Task: estimate the r²SCAN result for Cu4Se5S [Pmmn].
Answer: theoretical density 5.86 g/cc, decomposition energy ΔEd (compound minus competing phases) 71 meV atom⁻¹, cohesive energy of the solid 3.23 eV/atom and Fermi-level density of states 0.64 per eV per atom

Q: What does r2SCAN (on a learned potential's structures, which DFT didn't relax again where its forces were small, with any size correction from that potential's own relaxations) give for tetragonal sodium metatantalate?
A: The 3D percolation barrier for vacancy-mediated O migration is 0.62 eV.

Q: What does r2SCAN+rVV10 give for the (001) surface plane of BiSnSe2F [P4/nmm]?
A: The IP is 5.32 eV.

Task: estimate the r2SCAN+rVV10 result for the (101) surface of Bi5S7 [C2/m].
Answer: surface energy γ 0.40 J/m²

Experiment gives SrGe(PO4)2 (C2/c) a volume of 12.17 Å³/atom (293 K, diffraction).
Task: estimate the r²SCAN result for SrGe(PO4)2 [C2/c].
Answer: average volume per atom 12.3 Å³/atom

Task: estimate the r2SCAN+rVV10 result for K2PdS2 (potassium palladium sulfide) [Immm].
Answer: net magnetization 0.00 μB/atom

Task: estimate the r²SCAN result for Ca3PtZn2 intermetallic [Pnma].
Answer: bulk modulus B 39 GPa

Task: estimate the r²SCAN result for CaMg3O4 (calcium magnesium oxide) [Cmmm].
Answer: bulk modulus B 149 GPa

Q: What does HSE give for BaSrSiS4 [Pnma]?
A: The net magnetization is 0.00 μB/atom.

Q: What does r²SCAN give for the (10-12) surface plane of Ir2B3 (iridium boride) [P6_3/mmc]?
A: The surface energy γ is 1.87 J/m².

Q: What does r²SCAN give for the (001) surface plane of Sc4In2O (scandium indium oxide) [I4/mmm]?
A: The work function is 3.62 eV.

Task: estimate the r2SCAN+U result for NiAl8W7O32 [C2].
Answer: formation energy per atom -2.62 eV/atom

Task: estimate the HSE result for wolframite-type scandium orthoniobate [P2/c].
Answer: formation energy per atom -3.22 eV/atom

Q: What does the study of a defect (r2SCAN, along one configuration coordinate) give for arsenic replacing oxygen (AsO) in Zn2WO4 (zinc tungsten oxide) [C2/c]?
A: The defect luminescence FWHM at 300 K is 0.51 eV and the defect Huang-Rhys factor S is 44.1.

Task: estimate the the study of a defect in HSE06 (with r2SCAN+rVV10's lattice and size correction) result for K on Sr's site in Sr2(O2)F2 [C2/m].
Answer: HSE06 defect acceptor level above the VBM 0.98 eV and deepest defect level from the nearest band edge (HSE06) 0.98 eV

Task: estimate the r²SCAN result for Ti2Nb3B6 (titanium niobium boride) [Amm2].
Answer: modulus of rigidity (G) 215 GPa and tensile modulus 506 GPa